Computed values

MACE-MPA-0 (machine-learned potential) gives KLaZr2O6 in P4/mmm (remark: without LO-TO splitting) a highest optical phonon frequency at Γ of 761 cm-1. MACE-MPA-0 (machine-learned potential) predicts that the calcium ruthenium tin oxide CaRu$_{2}$SnO$_{6}$ in R32 (remark: without LO-TO splitting) has a highest optical phonon frequency at Γ of 542 cm-1. DFT (PBEsol) predicts that ceria (CeO$_{2}$) in Fm$\bar{3}$m ((111)-plane biaxial strain: +1.5%, cell clamped out of plane) (remark: without LO-TO splitting) has a highest optical phonon frequency at Γ of 415 cm-1. In the lab, unstrained CeO2 (cubic fluorite, Fm-3m) shows a highest zone-centre phonon of 464 cm⁻¹ (ceramic, 300 K, Raman scattering). CHGNet 0.3.0 (machine-learned potential) predicts that L12 NbRu$_{3}$ ((001)-plane biaxial strain: -2.4%, cell clamped out of plane) (remark: without LO-TO splitting) has a highest optical phonon frequency at Γ of 143 cm-1. DFT (PBEsol) predicts that LiBGeO$_{4}$ in I$\bar{4}$ (under biaxial strain of +2.4% in the (001) plane) (remark: without LO-TO splitting) has a highest optical phonon frequency at Γ of 914 cm-1. BLYP gives Na2PbSn in P63/mmc (remark: without LO-TO splitting) a highest optical phonon frequency at Γ of 152 cm-1. DFT (PBE) predicts that the Ni-Al compound NiAl$_{2}$ in Immm (remark: without LO-TO splitting) has a highest optical phonon frequency at Γ of 440 cm-1. DFT (PBE) predicts that AsAlNSb in P3m1 (remark: without LO-TO splitting) has a highest optical phonon frequency at Γ of 635 cm-1. r2SCAN meta-GGA predicts that cubic Laves phase Au$_{2}$Pb (remark: without LO-TO splitting) has a highest optical phonon frequency at Γ of 174 cm-1. SevenNet-0 (machine-learned potential) gives NaLiGe$_{4}$O$_{6}$ in P$\bar{3}$m1 (remark: without LO-TO splitting) a highest optical phonon frequency at Γ of 570 cm-1. DFT (PBE) gives HfNbO4 in C2/m, monoclinic (remark: without LO-TO splitting) a highest optical phonon frequency at Γ of 809 cm-1. PET-OMat-S (machine-learned potential) gives cubic copper(I) telluride (under 3 GPa pressure) (remark: without LO-TO splitting) a highest optical phonon frequency at Γ of 128 cm-1.